* Sc$_3$Sb$_2$Se (Immm): HSE06 formation energy per atom -1.35 eV atom⁻¹
* NiGe2 (Pnnm): r2SCAN+rVV10 formation energy per atom -0.09 eV atom⁻¹
* RhSn$_2$ (I4/mcm), +3% (110) biaxial strain, out-of-plane dimension fixed: MS-B86bl density of states within about 0.2 eV of the Fermi energy 0.430 states/eV per atom, strain energy 28.89 meV atom⁻¹, average in-plane stress (σ$_{xx}$ + σ$_{yy}$)/2 (tensile > 0) 7.236 GPa
* Ti$_2$SiGe (Cmmm): HSE06 (remark: doubtful: it includes the strain energy of another functional's geometry) formation energy per atom -0.54 eV atom⁻¹
* BaMgNF (P4/nmm): rev-vdW-DF2 (remark: doubtful) m$_h$* (harmonic average over directions) 1.644 m_0
* CaCdAsH (P6$_3$mc), +1.5% uniaxial deformation along [11-20]: MACE-MPA-0 (machine-learned potential) volume 20.8 Å³ per atom
* Hf$_2$PbGeO$_8$ (Cmmm): MGGAC conduction-band effective mass 0.33 m_0
* CaGaN (P4/mmm): rev-vdW-DF2 volume 16.5 Å³ per atom; vs experiment: CaGaN (P4/nmm): volume = 16.05 Å³/atom (diffraction)
* PtRhB$_2$ (I-4m2), pressure: 4.5 GPa: r2SCAN density of states within about 0.2 eV of the Fermi energy 0.451 states/eV per atom, average v$_F$ 5.015 10⁵ m/s
* LaCuPdAu (Pmmm): PBEsol density of states within about 0.2 eV of the Fermi energy 0.616 states/eV per atom, average v$_F$ 4.101 10⁵ m/s, direction-averaged Drude plasma frequency 4.799 eV, orientationally averaged ρλ figure of merit 13.23 10⁻¹⁶ Ω m²
* ScZnGaAl (Pmmm): LDA formation energy per atom -0.52 eV atom⁻¹
* LuAgSSe (R-3m), -3% (11-20) biaxial strain: r2SCAN volume 22.0 Å³ per atom
* Sn$_2$Si$_5$C (Cmm2): PBEsol bulk modulus B 87 GPa
* ScW (P4/nmm): PBEsol volume 19.2 Å³ per atom
* Mo6B3C (Amm2), -1.5% biaxial strain in the (001) plane, other dimensions held: PBEsol (remark: without LO-TO splitting) highest-frequency Γ mode without LO–TO splitting 609 cm⁻¹
* cubic V$_3$Si, -3% uniaxial deformation along [110]: PBEsol lowest Γ-point phonon frequency excluding acoustic modes (imaginary reported as negative) 152.5 cm⁻¹
* Y$_3$MoRu$_4$ (P4/mmm): PBEsol volume 17.7 Å³ per atom
* AlN, -0.8% (11-20) biaxial strain: HSE06 calculated lowest direct band-gap energy E$_{dir}$ 5.702 eV; vs experiment: unstrained AlN (wurtzite, P63mc): band gap = 6.1 eV (0 K)
* AcAg$_2$BS$_4$ (I222): r2SCAN conduction-band effective mass 0.56 m_0
* TiWNiAl (F-43m): HSE06 (remark: without LO-TO splitting) highest-frequency Γ mode without LO–TO splitting 315 cm⁻¹
* MgHgTeSe (Cm): r2SCAN+rVV10 (remark: doubtful: it includes the strain energy of another functional's geometry) formation energy per atom -0.71 eV atom⁻¹
* ZrWS$_2$Te$_2$ (P3m1): r2SCAN+rVV10 (remark: without LO-TO splitting) highest-frequency Γ mode without LO–TO splitting 369 cm⁻¹
* Y$_4$Hf$_3$ZrSb$_4$ (C2/m): PET-OMat-S (machine-learned potential) formation energy per atom -0.75 eV atom⁻¹
* AuCdCuZn (F-43m): PBEsol calculated E$_g$ 0.00 eV